Simulation summary

At the DFT-PBEsol level, Ni2CrMn5Mo4 [C2/m, no. 12] shows a calculated electronic band gap of 0.0 eV. At the DFT-HSE06 level, TiW2Se6 [P-6m2, no. 187] (same cell size and shape as W2TiS6) shows a calculated electronic band gap of 0.0 eV. At the DFT-r2SCAN level, ordered Ga0.2Al0.8As0.4Sb0.6 [I-4m2, no. 119] (-0.5% biaxial strain parallel to (001)) shows a calculated electronic band gap of 1.2 eV. At the rev-vdW-DF2 level, GeAs2S2Te2 [Pmm2, no. 25] (under 0.5 GPa) shows a calculated electronic band gap of 0.0 eV. According to r2SCAN+D3(BJ), HgCaGe [P6_3/mmc, no. 194] has a calculated electronic band gap of 0.0 eV. According to DFT-HSE06, ThCr2Si2-type Co2NpSi2 has a calculated electronic band gap of 0.0 eV. At the HSE03 level, chalcopyrite AlAgSe2 (+1% uniaxial strain parallel to [001]) shows a calculated electronic band gap of 2.1 eV. Experimentally, unstrained AlAgSe2 (I-42d) has a band gap of 2.5 eV. At the DFT (LDA) level, HfZr3Ni2Ge2Si2 [Cm] (at 2.5 GPa) shows a calculated electronic band gap of 0.0 eV. According to DFT-r2SCAN, NbBaF6 [Fm-3m, no. 225] has a calculated electronic band gap of 0.0 eV. At the DFT-PBEsol level, BiGa2FeO6 [R3] (on the lattice of BiIn2FeO6) (remark: doubtful: two programs disagree under PBEsol) shows a calculated electronic band gap of 0.4 eV. At the PBE0 level, Pb4GeS2Se3 [R-3m, no. 166] shows a calculated electronic band gap of 1.2 eV. At the r2SCAN+D3(BJ) level, C2H6N10S2 [P-1, no. 2] shows a calculated electronic band gap of 2.5 eV. At the DFT-r2SCAN level, RuNb7 [Im-3m, no. 229] (+4.5% uniaxial strain parallel to [001]) shows a calculated electronic band gap of 0.0 eV. At the PBEsol+D3(BJ) level, rhombohedral Bi2Se3 [R-3m, no. 166] (+3% uniaxial strain parallel to [1-100]) shows a calculated electronic band gap of 0.3 eV. Experiment gives unstrained Bi2Se3 (tetradymite, R-3m) a band gap of 0.27 eV (298 K). According to GW (G0W0 from r2SCAN), tetragonal TiCaO3 [I4/mcm, no. 140] (+2.4% uniaxial strain parallel to [100]) has a calculated electronic band gap of 3.9 eV. Measurements on unstrained TiCaO3 (perovskite, Pnma) find a band gap of 3.5 eV (approximate). At the DFT-PBEsol level, CoIrFe4Si2 [P-4m2, no. 115] shows a calculated electronic band gap of 0.0 eV.